First-principles data

Sr$_{5}$PtBi$_{3}$ (space group P6$_{3}$/mcm) by r2SCAN+rVV10 → volume 34.4 Å³ per atom
ferric arsenate (space group P3$_{1}$21) by r2SCAN+rVV10 → energy of formation -1.46 eV per atom [measured: FeAsO4 (P21/c): formation enthalpy -899 kJ/mol (298.15 K, calorimetry)]
ThCoGa (space group C2/m), (0 0 1) face, spin-unpolarized by r2SCAN meta-GGA → work function 2.73 eV
KNaHfGeO$_{5}$ (space group P2$_{1}$) by DD-RSH-CAM with spin-orbit coupling → calculated excess of the least direct gap over the band gap by DD-RSH-CAM 0.09 eV
Mg$_{4}$Sn$_{2}$Te$_{3}$I$_{6}$ (space group P-3m1) by r2SCAN+rVV10 → net moment 0.00 μB per atom
Cs2InAsTe (space group Pmna) by r2SCAN+rVV10 → density 4.58 g/cm³, energy above competing phases 93 meV/atom, cohesive energy 2.76 eV/atom
BCuIr$_{2}$ (space group No. 187) by r2SCAN meta-GGA → energy of formation -0.14 eV per atom
Na4SnSe4 (space group P-421c) by r2SCAN+rVV10 → density 3.70 g/cm³, energy above competing phases -32 meV/atom, cohesive energy 3.17 eV/atom [measured: Na4SnSe4 (tetragonal): density 3.607 g/cm³ (single crystal, calculated from X-ray cell)]
lanthanum monoxide (space group Cmcm) by r2SCAN+rVV10 → volume 17.0 Å³ per atom
hafnium titanate (space group P2/c) by r2SCAN meta-GGA → hole self-trapping energy 0.53 eV, depth of the self-trapped hole's level 1.66 eV
ThSiS$_{4}$ (space group I-42d) by GGA-PBEsol → volume 23.2 Å³ per atom
2H-SiC (space group P63mc), neutral Si vacancy, Si-rich by r2SCAN meta-GGA → defect formation energy 7.64 eV
CdZnF$_{4}$ (space group C2/c) by r2SCAN meta-GGA → volume 12.3 Å³ per atom
Sr$_{4}$NiOsO$_{8}$ (space group Cmmm) by r2SCAN meta-GGA → energy of formation -2.35 eV per atom
Cu$_{2}$GeSeS$_{2}$ (space group Imm2) by HSE06 hybrid DFT → net moment 0.00 μB per atom
L10 PtZn (space group P4/mmm), (0 0 1) face by r2SCAN meta-GGA → work function 4.14 eV
NdRuSi (space group P4/nmm) by r2SCAN+rVV10 → bulk modulus 92 GPa
LaAlN$_{2}$ (space group I-42d) by r2SCAN+D4 → shear modulus 61 GPa, Young's modulus 161 GPa
Mg18GeSe6S13 (space group P1) by r2SCAN+rVV10 → volume 18.5 Å³ per atom
MgAg$_{3}$ (space group I4/mmm), (1 1 2) face by r2SCAN meta-GGA → surface energy 0.94 J/m²
CaNiMnO$_{4}$ (space group Pmc2$_{1}$) by r2SCAN+U, at 300 K with vibrations → volume at 300 K with vibrations by r2SCAN+U 10.25 Å³ per atom
Cs$_{2}$Rb$_{2}$PdTe$_{2}$Cl$_{2}$ (space group Cmmm) by r2SCAN+rVV10 → energy of formation -1.55 eV per atom
Y2Ni2O7 (space group Fd-3m), (110) surface, no spin by r2SCAN meta-GGA → surface energy 1.45 J/m²
CuTi$_{3}$S$_{6}$ (space group R3m) by r2SCAN meta-GGA → energy of formation -1.32 eV per atom
Pd5Cu2Si (space group Pbam), (041) surface by r2SCAN meta-GGA → work function 4.90 eV
Cu$_{4}$Mo$_{5}$O$_{17}$ (space group P-1) by r2SCAN meta-GGA → energy of formation -1.72 eV per atom
NiRhBi4 (space group P2/m) by r2SCAN+rVV10 → shear modulus 33 GPa, Young's modulus 88 GPa
ZnAl$_{32}$Sn$_{15}$Te$_{16}$ (space group P-4) by HSEsol → volume 29.6 Å³ per atom
TlAgMg3Te5 (space group P1) by r2SCAN+rVV10 → shear modulus 12 GPa, Young's modulus 33 GPa
Ti$_{4}$C$_{3}$N (space group Pm-3m) by r2SCAN meta-GGA → bulk modulus 274 GPa
AuAlTe$_{2}$ (space group Ibam) by r2SCAN+rVV10 → energy of formation -0.34 eV per atom
LiNdS2 (space group R-3m), (10-17) surface by r2SCAN+rVV10 → surface energy 0.58 J/m²